Computed values

PtAl4 in R-3m was studied in hybrid DFT (HSE06), where its theoretical energy band gap equals 0.00 eV.
Within hybrid DFT (HSE06), orthorhombic Pb2Ge3 in No. 74 (on the lattice of Sn2Ge3) is found to have a theoretical energy band gap of 0.00 eV.
tetragonal MgAg2SiTe4 in No. 82 was studied in hybrid DFT (HSE06), where its theoretical energy band gap equals 1.80 eV.
Within TASK, hexagonal BaO in No. 194 (at 2 GPa) is found to have a theoretical energy band gap of 3.83 eV. In the lab, BaO (Fm-3m) at ambient pressure shows a band gap of 3.95 eV.
CdP2 in Pna21 was studied in GW (G0W0 from PBE), where its theoretical energy band gap equals 2.02 eV. Measurements on CdP2 (P43212) find a band gap of 2.06 eV (single crystal, 300 K).
orthorhombic WTa5C6 in No. 21 was studied in hybrid DFT (HSE06), where its theoretical energy band gap equals 0.00 eV.
trigonal Ti3TaIn2C2 in No. 156 was studied in DFT (PBEsol), where its theoretical energy band gap equals 0.00 eV.
hexagonal BN (+4.5% shear strain between [1-100] and [0001]) was studied in DFT (r2SCAN), where its theoretical energy band gap equals 4.76 eV. When unstrained BN (hexagonal, P63/mmc) is measured, the band gap is 6.4 eV (approximate).
orthorhombic Li3BrI2 in No. 44 was studied in HISS, where its theoretical energy band gap equals 5.64 eV.
Within PBEsol+SOC, orthorhombic Sr2Co3O5 in No. 71 is found to have a theoretical energy band gap of 0.00 eV.
Within DD-r2SCANH, RbScIn2Cl6 in R3 is found to have a theoretical energy band gap of 5.14 eV.
CaIrO3-type MgGeO3 (+1% biaxial strain in the (100) plane) was studied in WC, where its theoretical energy band gap equals 2.77 eV. In the lab, unstrained MgGeO3 (Pbca) shows an optical gap of 5.68 eV (polycrystal, 295 K, diffuse reflectance).
orthorhombic TaNb2 in No. 63 was studied in HSEsol+SOC, where its theoretical energy band gap equals 0.00 eV.
Within hybrid DFT (HSE06), WMo in Fd-3m is found to have a theoretical energy band gap of 0.00 eV.
Within DFT (PBEsol), tetragonal Ga5NP4 in No. 82 is found to have a theoretical energy band gap of 1.38 eV.
tetragonal Zr2N in No. 141 (+4.5% biaxial strain in the (001) plane, other dimensions held) was studied in WC, where its theoretical energy band gap equals 0.00 eV.
Within evGW0@r2SCAN, LiCa2PSe in P4/mmm is found to have a theoretical energy band gap of 2.77 eV.
rhombohedral Ti2N in No. 166 was studied in DFT (r2SCAN), where its theoretical energy band gap equals 0.00 eV.
Within HSEsol, AgHg2GaTe4 in I-42m (+1.2% biaxial strain in the (001) plane) is found to have a theoretical energy band gap of 0.54 eV.
Within hybrid DFT (HSE06), hexagonal ScZr2Ge6 in No. 191 is found to have a theoretical energy band gap of 0.00 eV.
Within M06, BaCaAg4S4 in C2/m is found to have a theoretical energy band gap of 2.42 eV.
orthorhombic PtGe2 in No. 58 (+2% biaxial strain in the (001) plane) was studied in r2SCAN+SOC, where its theoretical energy band gap equals 0.00 eV. Experiment gives unstrained PtGe2 (Pnnm) a band gap of 0 eV (metallic, no gap).
Within DFT-LDA, hexagonal Ga2S3 is found to have a theoretical energy band gap of 1.62 eV. In experiments on Ga2S3 (α), the band gap is 3.42 eV (77 K, transmission and reflectivity).
Within hybrid DFT (HSE06), VAuAl in P63/mmc (remark: not the ground state) is found to have a theoretical energy band gap of 0.00 eV.
Within HISS+SOC, cubic AgSnSb in No. 216 (+2.25% uniaxial strain along [001], other dimensions held) is found to have a theoretical energy band gap of 0.00 eV.
hexagonal YNi3Zn2 in No. 191 was studied in r2SCAN+rVV10, where its theoretical energy band gap equals 0.00 eV.
Within MS1, tetragonal V2Tl in No. 139 is found to have a theoretical energy band gap of 0.00 eV.
Within AM05, HfVPt2 in Imma is found to have a theoretical energy band gap of 0.00 eV.
Within hybrid DFT (HSE06), orthorhombic MoPtNi2 in No. 25 is found to have a theoretical energy band gap of 0.00 eV.
trigonal Cs3HF2 in No. 164 was studied in TPSSh, where its theoretical energy band gap equals 4.35 eV.
Zr2Ti2PbSn in I4mm was studied in vdW-DF-C09, where its theoretical energy band gap equals 0.00 eV.
monoclinic Sr2HfZrO6 in No. 8 was studied in DD-r2SCANH, where its theoretical energy band gap equals 6.52 eV.